DFT results

* lithium indate (R-3m), ε_[0001] = +1.5%, uniaxial: HSE06@PBE computed min. direct gap 3.943 eV
* NbTi2C2N (I4mm), lattice fixed to that of Ti2VC2N: SCAN D(E) averaged from about 0.2 eV below to about 0.2 eV above EF 0.298 states/eV per atom
* BiPbMnSr (I4/mmm): MACE-MPA-0 (machine-learned potential) (remark: not the ground state) bulk modulus B 30 GPa
* ordered W0.25Mo0.75Se2 (Pmm2), +2.4% shear deformation between [100] and [010]: GFN1-xTB (tight binding) (remark: doubtful) average electron effective mass 1.11 m_0
* ordered Hg0.75Zn0.25 (Fm-3m): PBE (remark: doubtful) average band velocity magnitude at EF 13.27 10⁵ m/s
* ReWS3Se (P3m1): PBE (remark: doubtful: it includes the strain energy of another functional's geometry) formation enthalpy -0.50 eV per atom
* Al3CuNiCo (Cmcm): LDA cell volume per atom 11.8 Å3/atom
* Ag8S (Immm), started as Immm: PBEsol D(E) averaged from about 0.2 eV below to about 0.2 eV above EF 0.191 states/eV per atom
* Ru3Co2Ni (P-3m1): PBE D(E) averaged from about 0.2 eV below to about 0.2 eV above EF 1.363 states/eV per atom, near-EF spin polarization -7.63 %, highest spin magnetic moment among all atomic sites 1.270 μB
* cadmium(II) sulfide (P3m1), under biaxial strain of -1.5% in the (0001) plane: PET-OMat-S (machine-learned potential) cell volume per atom 25.7 Å3/atom [expt.: unstrained CdS (F-43m): volume 24.81 Å³/atom (diffraction)]
* V3Bi3N8 (Pm): PBE mh* (harmonic average over directions) 0.927 m_0, Voigt–Reuss–Hill shear modulus 22.41 GPa, modulus of elasticity (Hill average) 57.45 GPa, Poisson's ratio (Hill) 0.282, longitudinal wave speed cL in a polycrystal 3.422 km s⁻¹
* NaBiHf2O6 (P4/mmm), at 20 GPa: r2SCAN cell volume per atom 12.3 Å3/atom